formula, space group, case, method, remark, result, expt.
molybdenum borocarbide, No. 63, "Si(C), sublattice concentration 1/8", DFT (r2SCAN), -, "lattice parameter along the a axis 3.145 Å; unit cell dimension b 17.54 Å; length of lattice vector c 3.098 Å; doped-site bond distance d_avg, averaged over the 6 nearest neighbours 2.376 Å; lattice volume change on a per-atom basis 3.357 %", -
ScGaMgO4, No. 160, "Ag(Mg), sublattice concentration 1/4", DFT (r2SCAN), -, "lattice parameter along the a axis 3.333 Å; length of lattice vector c 25.21 Å; doped-site bond distance d_avg, averaged over the 4 nearest neighbours 2.176 Å; lattice volume change on a per-atom basis 2.367 %", -
MoFeRh14, No. 123, "Ag(Rh) (site 2 of 5), sublattice concentration 1/28", DFT (r2SCAN), doubtful, "lattice parameter along the a axis 5.401 Å; length of lattice vector c 7.601 Å; doped-site bond distance d_avg, averaged over the 12 nearest neighbours 2.751 Å; lattice volume change on a per-atom basis 0.697 %", -
Ca2BiS, R-3m, -, DFT (r2SCAN), -, lattice parameter along the a axis 4.078 Å; length of lattice vector c 23.20 Å; mass per unit volume 4.788 g/cm3; mean nearest-neighbor separation 2.957 Å; closest atom–atom distance 2.857 Å, -
MgB2GeO6, No. 148, "Sb(Mg), x_Sb = 14.3%", DFT (r2SCAN), -, "lattice parameter along the a axis 4.614 Å; length of lattice vector c 14.67 Å; doped-site bond distance d_avg, averaged over the 6 nearest neighbours 2.262 Å; lattice volume change on a per-atom basis 3.693 %", -
Ba4SbTe2Br, No. 139, -, hybrid DFT (HSE06), -, lattice parameter along the a axis 6.989 Å; length of lattice vector c 14.13 Å; mass per unit volume 4.840 g/cm3; mean nearest-neighbor separation 3.453 Å; closest atom–atom distance 3.382 Å, -
Cs2KRhCl6, No. 225, -, hybrid DFT (HSE06), -, lattice parameter along the a axis 10.72 Å; mass per unit volume 3.343 g/cm3; mean nearest-neighbor separation 2.705 Å; closest atom–atom distance 2.346 Å, -
ordered InP0.75As0.25, No. 25, "Se(As), sublattice concentration 1/4", DFT (r2SCAN), -, "lattice parameter along the a axis 4.223 Å; unit cell dimension b 8.459 Å; length of lattice vector c 5.988 Å; doped-site bond distance d_avg, averaged over the 4 nearest neighbours 2.738 Å; lattice volume change on a per-atom basis 1.236 %", -
chalcopyrite zinc silicon phosphide, -, "Rh(Zn), sublattice concentration 1/8", DFT (r2SCAN), -, "lattice parameter along the a axis 5.390 Å; length of lattice vector c 10.37 Å; doped-site bond distance d_avg, averaged over the 4 nearest neighbours 2.285 Å; lattice volume change on a per-atom basis -0.504 %", -
Hf4TiCN4, No. 87, -, DFT (r2SCAN), -, lattice parameter along the a axis 7.136 Å; length of lattice vector c 4.483 Å, -
delafossite ScCuO2, No. 166, -, DFT (r2SCAN), -, lattice parameter along the a axis 3.224 Å; length of lattice vector c 17.10 Å, "a = 3.216, c = 17.089 Å (3-layer polytype, diffraction)"
CaCu2O3, No. 59, "Bi(Cu), sublattice concentration 1/16", DFT (r2SCAN), -, "lattice parameter along the a axis 4.127 Å; unit cell dimension b 10.23 Å; length of lattice vector c 3.563 Å; doped-site bond distance d_avg, averaged over the 4 nearest neighbours 2.233 Å; lattice volume change on a per-atom basis 2.663 %", -
PtAu5Cu6, Immm, -, DFT (r2SCAN), -, lattice parameter along the a axis 3.974 Å; unit cell dimension b 7.236 Å; length of lattice vector c 11.94 Å; mass per unit volume 15.10 g/cm3; mean nearest-neighbor separation 2.669 Å; closest atom–atom distance 2.657 Å, -
Sc6Ir5Pt, Cmmm, -, DFT (r2SCAN), -, lattice parameter along the a axis 4.449 Å; unit cell dimension b 13.35 Å; length of lattice vector c 6.761 Å; mass per unit volume 11.79 g/cm3; mean nearest-neighbor separation 2.778 Å; closest atom–atom distance 2.771 Å, -
La2Pd3AuSb4, P-4m2, -, DFT (r2SCAN), -, lattice parameter along the a axis 4.714 Å; length of lattice vector c 10.53 Å, -
wurtzite aluminum arsenide, -, "Ge(As), sublattice concentration 1/24", DFT (r2SCAN), -, "lattice parameter along the a axis 4.007 Å; length of lattice vector c 6.595 Å; doped-site bond distance d_avg, averaged over the 4 nearest neighbours 2.439 Å; lattice volume change on a per-atom basis 0.231 %", -